When monoclinic InGaO<sub>3</sub>(100) surface (film thickness 12.7 Å) is calculated with PBE (remark: doubtful: it includes the strain energy of another functional's geometry), the surface energy is 0.45 J/m2.
We ran LDA on SnSi<sub>3</sub>O<sub>8</sub> (#12) and found that its mean electron mass is 0.38 m_e.
We ran PBEsol on ScTaB<sub>2</sub>(100) surface (#31) (film thickness 4.7 Å) and found that its theoretical band gap is 0.00 eV.
When the (100) surface of matlockite PbFCl (P4/nmm) (4.0 Å film) is calculated with HSE06@PBE, the electron affinity is 2.79 eV.
When NbWS<sub>3</sub>Se (#1) is calculated with rev-vdW-DF2, the density of states within about 0.4 eV of the Fermi level is 0.471 states/eV per atom.
We ran HSE06@PBE on Mg<sub>2</sub>SSe(11-20) surface (#156) (film thickness 6.2 Å) and found that its theoretical smallest direct gap is 3.891 eV.
We ran PBEsol on Zn<sub>Ag</sub> (site 2 of 3) in dyscrasite (Ag<sub>3</sub>Sb) (#25) (doped with 4.17% zinc and biaxially strained by -0.5% in the (001) plane) and found that its lattice constant a is 3.137 Å, its lattice constant b is 4.660 Å, its lattice constant c is 5.129 Å, its mean distance from the doped site to its 12 nearest neighbours is 3.005 Å and its change in volume per atom is -0.125 %.
We ran GW (G0W0@PBE) on beta-Y<sub>2</sub>Si<sub>2</sub>O<sub>7</sub> (#12) and found that its theoretical band gap is 7.00 eV.
We ran PBEsol on a nanosheet of Ga<sub>2</sub>TeS (remark: doubtful) and found that its electron affinity is 4.67 eV.
We ran LDA on Cu<sub>2</sub>Ni<sub>3</sub>Sn<sub>2</sub> (#12) (remark: doubtful: it includes the strain energy of another functional's geometry) and found that its energy of formation is 0.20 eV/atom.
We ran PBE on F<sub>O</sub> in t-ZrO<sub>2</sub> (1/16 substitution) and found that its theoretical widest gap near the Fermi level is 3.945 eV and its theoretical gap between filled and empty levels is 0.000 eV. When undoped ZrO2 (tetragonal, P42/nmc) is measured, the band gap is 5.8 eV.
We ran HSE06@PBE on WMo2S6 (Cm) and found that its theoretical band gap is 1.29 eV.
We ran rigid-ion Morse (force field) on Sn<sub>2</sub>GeSiO<sub>8</sub> (#2) and found that its shear modulus (Hill average) is 131.7 GPa, its Young's modulus (Hill average) is 335.3 GPa, its highest zone-centre vibration of the computed cell is 929.1 cm⁻¹ and its energy of mixing from Ge3SiO8 and Sn3SiO8 in the C2/m structure is 8.483 meV/atom.
When a sheet of CrSiTe3 (R-3) (2 layers) is calculated with PBE, the electron affinity is 4.45 eV.
We ran PBEsol on BaCr<sub>2</sub>As<sub>2</sub> (#139) (remark: not the ground state) and found that its energy of formation is -0.45 eV/atom.
When Si<sub>2</sub>TeS<sub>3</sub> (#5) is calculated with SevenNet-l3i5 (machine-learned potential), the bulk modulus is 22 GPa.
When the (10-10) surface of alpha-NaS (P-62m) (4.4 Å film) is calculated with HSE06@PBE, the ionization energy is 4.19 eV.
When the (110) surface of 3C-SiC (F-43m) (9.2 Å film, hydrogen-capped) is calculated with PBEsol+D3, the electron affinity is 3.04 eV.
When Cd<sub>2</sub>ZnTe<sub>3</sub>(11-20) surface (#156) (film thickness 9.1 Å) is calculated with HSE06@PBE, the electron affinity is 3.64 eV.
When Mn<sub>2</sub>InB<sub>2</sub> (#65) is calculated with LDA, the density of states within about 0.4 eV of the Fermi level is 0.762 states/eV per atom.
We ran WC on TiMo(010) surface (#65) (film thickness 11.6 Å) and found that its density of states within about 0.2 eV of the Fermi level is 1.237 states/eV per atom.
We ran LDA on GeSiO<sub>4</sub>(110) surface (#20) (film thickness 15.0 Å) (remark: doubtful: it includes the strain energy of another functional's geometry) and found that its surface energy is 0.99 J/m2.
We ran rev-vdW-DF2 on a nanosheet of TiSnSe<sub>4</sub> (#12) (N = 3 layers) and found that its work function is 6.02 eV.
When PdAg<sub>3</sub>(100) surface (#58) (film thickness 10.0 Å) is calculated with optB86b-vdW, the density of states within about 0.2 eV of the Fermi level is 0.348 states/eV per atom.
When SiCO<sub>4</sub> (#20) is calculated with PBE+D3, the hole mass (harmonic mean over directions) is 1.998 m_e.
We ran r2SCAN on Ga<sub>C</sub> in dolomite CaMgC<sub>2</sub>O<sub>6</sub> (1/8 substitution) and found that its lattice constant a is 4.877 Å, its lattice constant c is 15.94 Å, its mean distance from the doped site to its 3 nearest neighbours is 1.758 Å and its change in volume per atom is 2.751 %.
When the (001) surface of CoSbS (P213) (8.8 Å film) is calculated with HSE06 (remark: doubtful: the step to a band edge, which was taken from another method's bands, may not hold here), the ionization energy is 5.42 eV.
We ran HSE06 on zincblende MgTe(110) surface (film thickness 20.7 Å) and found that its theoretical smallest direct gap is 3.192 eV. Experimentally, bulk MgTe (F-43m) has a band gap of 3.6 eV.
When MgZn<sub>2</sub>Se<sub>3</sub> (#156) is calculated with r2SCAN, the energy of formation is -1.04 eV/atom.
When Li<sub>2</sub>IrReO<sub>6</sub>(11-20) surface (#148) (film thickness 5.1 Å) is calculated with HSE06@PBE, the ionization energy is 5.87 eV.
We ran PBEsol+D3(BJ) on Na<sub>2</sub>Bi<sub>2</sub>SeS<sub>3</sub> (#44) (remark: doubtful: it includes the strain energy of another functional's geometry) and found that its energy of mixing from NaBiS2 and NaBiSe2 in the I41/amd structure is 8.484 meV/atom.
We ran LDA on Ru substituting for V in C15 ZrV2 (Fd-3m) (1 in 16) (remark: doubtful) and found that its density of states within about 0.4 eV of the Fermi level is 1.495 states/eV per atom.